Simulation summary

GAM gives BiHf4In [Cmmm] a volume of 22.7 Å³/atom. PBEsol gives Al4CaCuPtSr [C2] (atomic ordering with C2 symmetry) a volume of 20.2 Å³/atom. MS-B86bl predicts that Al3Co3NbTa [P4mm] (under biaxial strain of +2% in the (001) plane) has a volume of 13.8 Å³/atom. SevenNet-l3i5 (machine-learned potential) gives C2N2SSc8Se3 [C2/m] (under biaxial strain of -4.5% in the (001) plane) a volume of 14.9 Å³/atom. Experimentally, unstrained AuV3 (Pm-3m) has a volume of 15.57 Å³/atom (diffraction). r2SCAN predicts that A15 AuV3 [Pm-3n] (under biaxial strain of +1.5% in the (111) plane) has a volume of 14.4 Å³/atom. rVV10 predicts that Cl5H6SeSi2Ta [Cmc21] has a volume of 19.4 Å³/atom. PBEsol predicts that Hg3S2Sn2Te3 [R3m] has a volume of 25.5 Å³/atom. HSE06+D3(BJ) predicts that BaClPb [R-3m] has a volume of 33.4 Å³/atom. PBEsol predicts that Cu3O5Sr2 [Immm] (under biaxial strain of -1.5% in the (001) plane) has a volume of 12.0 Å³/atom. SevenNet-0 (machine-learned potential) predicts that F6MgZr [P4/mmm] (under biaxial strain of +1.6% in the (001) plane) has a volume of 17.7 Å³/atom. PBEsol predicts that CdBe4S2Se3 [Imm2] has a volume of 17.6 Å³/atom. r2SCAN+D3(BJ) gives Hf2SSe3 [P3m1] (-1% biaxial strain in the (0001) plane) a volume of 24.0 Å³/atom. N12 gives CsCl-type CoSi [Pm-3m] a volume of 10.8 Å³/atom. LDA gives HfI2O [R3m] (at 1.5 GPa) a volume of 21.9 Å³/atom. PBEsol+D3 predicts that C6F8O4 [P-1] (at 6 GPa) has a volume of 9.3 Å³/atom. PBEsol gives NNbO2Sr [P4/mmm] a volume of 13.0 Å³/atom.